Cu3Au-type PbPt3 | WC | atomic volume: 17.0 A^3/atom [experiment: volume = 16.71 Å³/atom (diffraction)]
Pt5Ti in Cmmm | EAM (force field) | atomic volume: 15.3 A^3/atom
CuTaTiC in R3m | PBEsol | E_f: -0.38 eV atom⁻¹
InSe in C2/m | HSE06+D3 | calculated band gap: 1.89 eV [experiment: InSe (phase not stated): band gap = 1.2 eV (direct, bulk)]
wurtzite MgTe in P63mc | HSE06 | lowest Γ-point phonon frequency excluding acoustic modes (imaginary reported as negative): 41.30 cm^-1
ScLuYb6O2 in Fm-3m | MACE-MPA-0 (machine-learned potential) | atomic volume: 25.1 A^3/atom
C3FN in P21/m | r2SCAN+D3(BJ) (remark: without LO-TO splitting) | highest-frequency Γ mode without LO–TO splitting: 2419 cm^-1
BeRb2Cs2As2 in R-3m | WC | atomic volume: 39.7 A^3/atom
Ba4SbAs3O14 in C2/m | r2SCAN | crystallographic density Dx: 6.261 g/cm3 | nearest-neighbor distance averaged over all atoms: 1.982 Å | lattice parameter a: 10.73 Å | unit-cell edge length b: 10.25 Å | lattice parameter c: 7.489 Å | interaxial angle β in the conventional cell: 133.9 degrees
Sc2SbSe in P4/mmm | r2SCAN | E_f: -1.46 eV atom⁻¹
Co2NiSn3 in C2/m, on the lattice of Co2NiAl3 | BEEF-vdW | DOS within ~0.2 eV of EF: 0.551 states/eV per atom
Fe2CaSi2 in I4/mmm | PET-OMat-S (machine-learned potential) (remark: doubtful: it relaxed to a cell whose proportions differ from the given one's by over 8%) | atomic volume: 15.4 A^3/atom
BaCa3Ge8 in R32 | PET-MAD-S 1.6 (machine-learned potential) | atomic volume: 24.8 A^3/atom
3R-tungsten disulfide, uniaxial strain ε = +0.5% along [11-20] | PET-OMat-S+D3(BJ) (machine-learned potential) | atomic volume: 17.7 A^3/atom [experiment: unstrained WS2 (R3m): volume = 17.74 Å³/atom (diffraction)]
Cu2CdSiS2Te2 in C2 | BEEF-vdW | harmonic mean of the directional hole effective masses: 0.244 m_e | Voigt–Reuss–Hill shear modulus: 22.65 GPa | Hill-averaged Young's modulus: 59.48 GPa | isotropic Poisson ratio (VRH): 0.313 | longitudinal sound speed in the polycrystalline material: 4.080 km s⁻¹
titanium diselenide in P42/mnm | PBEsol+DMFT | largest persistent d-electron local moment in the paramagnet: 0.020 Bohr magnetons | maximum equal-time d-shell moment: 1.499 Bohr magnetons | ratio of the quasiparticle effective mass to the band mass: 1.105